First-principles data

- RbGeCl3 (100) (P21/m), 21.9 Å thick layer: PBE+D3(BJ) IP 5.65 eV
- RhTaO4 (110) (I41md), 7.1 Å thick layer: BLYP IP 6.41 eV
- rock-salt PbTe: AM05 calculated largest energy gap near the Fermi level 0.857 eV, calculated occupied-unoccupied gap 0.857 eV [experimental value: band gap = 0.32 eV (rock salt, 300 K, earlier experiment)]
- CaCo2As2 (I4/mmm): r2SCAN+rVV10 (remark: doubtful: the average over energy may be far from the value at the Fermi level itself, and can even change the other way) spin polarisation in the vicinity of the Fermi level 2.82 %
- CdSbS2Cl (Pnma): DFT (PBE) unit-cell parameter a 9.682 angstrom, unit cell dimension b 3.958 angstrom, lattice parameter c 12.82 angstrom [experimental value: a = 9.585, b = 3.991, c = 12.443 Å (293 K, diffraction, on the paper's own axes)]
- TiSi (110) (Fm-3m), 5.4 Å thick layer: DFT (PBEsol) density of electronic states g(E) within roughly 0.2 eV on either side of the Fermi level 0.836 states/eV per atom
- InSbTe3 (R3m), sheet, 1 layer: PET-OMAD-S (machine-learned potential) (remark: doubtful: it includes the strain energy of another functional's geometry) formation energy -0.16 eV per atom
- HfTaSi2 (R-3m), (11-20) surface, 5.5 Å film: DFT (PBEsol) workfunction 4.43 eV
- α-V2O5, v_O^× defect (3-fold site), 28-atom supercell, V-rich conditions: PBE+D3(BJ) defect formation energy -1.01 eV
- InGaS3 (R3c), (11-20) surface, 9.5 Å film: DFT (PBEsol) EA 5.44 eV
- Zn2HfSnO6 (010) (P21/c), 5.4 Å thick layer: DFT (LDA) calculated VBM–CBM gap 1.69 eV
- MgPb3I8 (P2/m): PET-OMat-S+D3(BJ) (machine-learned potential) modulus of rigidity (Hill average) 6.73 GPa, Hill Young's modulus E_H 17.38 GPa, Hill-averaged Poisson ratio 0.291